Simulation summary

compound & space group & system & theory & result & experimental value \\
\hline
orthorhombic CuAuH2S2 & #67 & - & r²SCAN+D4 & magnetic moment per atom 0.00 μB per atom & - \\
monoclinic RbBiMo2O8 & #15 & - & r²SCAN+rVV10 & volume 16.8 Å^3/atom & - \\
orthorhombic LiCaCd & #74 & wavelength: 633, thickness: 10 & PBEsol & b* color value (+ yellow, − blue) 10; C* (CIE L*C*h) 10; integrated solar absorptance A_sol of an optically flat surface 23 %; visible light transmission (VLT) at 10 nm film thickness 54 %; energy width of the hyperbolic regime 0.00 eV; variation of reflectance R with polarisation at 633 nm 15 points & - \\
hexagonal Tl4V2O7 & #186 & - & r²SCAN+rVV10 & formation energy from the elements -1.80 eV atom⁻¹ & - \\
trigonal Bi2O2Se & #147 & - & r2SCAN & total (electronic + ionic) dielectric constant 87.1 & Bi2O2Se (I4/mmm): static permittivity 510 (in the basal plane, oscillator fit to far-infrared reflectivity) \\
rhombohedral Bi2Sb2Te2S & #166 & - & r²SCAN+D4 & formation energy from the elements -0.22 eV atom⁻¹ & - \\
BaBe2(PO4)2 & C2/c & - & r2SCAN & total (electronic + ionic) dielectric constant 7.2 & - \\
cubic NaNiH3 & #221 & - & r2SCAN & D_calc 3.60 g cm⁻³; decomposition energy (negative if stable) -6 meV atom⁻¹; crystal binding energy relative to isolated atoms 2.78 eV atom⁻¹ & - \\
rhombohedral Bi3SbTe2Se4 & #160 & - & r²SCAN+rVV10 & formation energy from the elements -0.31 eV atom⁻¹ & - \\
trigonal SrCu2GeS4 & #154 & - & HSE06 & magnetic moment per atom 0.00 μB per atom & - \\
trigonal Pt3Ga2Al3Si & #156 & - & r2SCAN & magnetic moment per atom 0.00 μB per atom & - \\
orthorhombic CsKSnF4 & #62 & - & r2SCAN & magnetic moment per atom 0.00 μB per atom & - \\